Formula	Space group	System	Functional	Result	observed
cubic Li-Tb-Ni compound LiTb4Ni(1 1 0) slab	F-43m, no. 216	spin-paired calculation	r2SCAN	surface energy σ 1.06 J/m^2	-
monoclinic CdGa7Al7PbAs16	C2, no. 5	-	mBJ	calculated mBJ band gap 0.83 eV	-
Cs5Ba4Ta4O16	Cmmm	-	r²SCAN+rVV10	bulk modulus 26 GPa	-
BaSi2O5	C2/c	-	r2SCAN	atomic volume 15.3 Å³ per atom	volume = 15.19 Å³/atom (diffraction)
monoclinic Ag2HgSiSe2S2	C2, no. 5	-	HSE06	calculated bandgap energy 1.27 eV	-
orthorhombic Cd2InO2(BO3)	Pbam, no. 55	-	r2SCAN	calculated bandgap energy 1.84 eV	-
CsCaAs	P4/nmm	-	r²SCAN+rVV10	atomic volume 36.3 Å³ per atom	-
tetragonal tantalum ruthenium tin germanide Ta2Ru4SnGe	P4/mmm, no. 123	-	r2SCAN	shear modulus 98 GPa; Young modulus 260 GPa	-